First-principles data

According to r²SCAN, a Mo atom occupying a Ti lattice site (site 1 of 3) in ordered Zr0.5Ti0.5N in No. 6 (1 in every 6 substituted) (remark: doubtful: it includes the strain energy of another functional's geometry) has a substitution energy of 2.9 eV. According to GGA-PBE, the (0001) surface of Ag3Cd in P63/mmc (9.5 Å film) (remark: doubtful: it includes the strain energy of another functional's geometry) has a surface energy of 0.7 J/m^2. According to HSEsol, a N atom occupying an O lattice site (site 3 of 3) in ordered Mg0.8Zn0.2O in No. 166 (1 in every 20 substituted) has a theoretical largest energy gap near the Fermi level of 3.240 eV, a theoretical E_LUMO − E_HOMO of 0.000 eV, a total magnetic moment per cell of 1 μB and a maximum local spin moment of 0.562 μB. At the r²SCAN level, the (010) surface of monoclinic NaOH in P21/m (8.4 Å film) shows an extent of the slab's atomic coordinates along the surface normal of 7.840 Å and a minimum distance between any two atoms of 0.960 Å. According to LDA, a neutral Ga-on-As antisite in Ga2NAs in P-4m2 (32-atom cell, from the pure elements) (remark: doubtful: it includes the strain energy of another functional's geometry) has a formation energy of 1.2 eV. According to GGA-PBEsol, the (010) surface of TaVF in Cm (6.1 Å film) (remark: doubtful: it includes the strain energy of another functional's geometry) has a surface energy of 2.0 J/m^2. According to LDA, Sb substituting for Si in Cd2GeSiO6 in R3 (1 in 4) (remark: doubtful: it includes the strain energy of another functional's geometry) has a substitution energy of 4.9 eV. At the GGA-PBEsol level, Pd3Sb4 in No. 12 shows a theoretical band gap of 0.0 eV. At the r2SCAN+D3(BJ) level, a sheet of Zn2PI in R3m (3 layers) (remark: doubtful) shows an electron affinity of 2.6 eV. According to GGA-PBEsol, HfGe3Si4O16 in No. 1 has a ρ of 3.198 g/cm^3, an avg. NN distance rNN of 1.671 Å, a cell parameter a of 7.250 Å, a unit-cell parameter b of 7.260 Å, a unit-cell edge length c of 7.544 Å and a mean bond length at the Hf site for 4-fold coordination of 1.932 Å. According to r2SCAN+rVV10, a neutral Mg-on-Cd antisite in MgAg2Cd in Fm-3m (32-atom cell, from the pure elements) (remark: doubtful: it includes the strain energy of another functional's geometry) has a formation energy of -0.2 eV. At the MACE-MPA-0 (machine-learned potential) level, RuGe2 in Fm-3m shows a V/N of 17 Å³/atom. At the GGA-PBE level, the (010) surface of NaMnH4 in Cmmm (13.5 Å film) (remark: doubtful: it includes the strain energy of another functional's geometry) shows a surface energy of 0.0 J/m^2. According to PBE0@PBE, tetragonal plumbous oxide has a theoretical band gap of 2.7 eV. Measurements on PbO (P4/nmm) find a band gap of 1.8 eV (tetragonal alpha-PbO (litharge), single crystal, reflectivity). At the LAK level, ordered Ta0.5Nb0.5P in No. 7 shows a theoretical band gap of 0.0 eV. According to PBEsol+D3, a sheet of BiInSe3 in P21/m (1 layer) has an ionisation energy of 5.7 eV.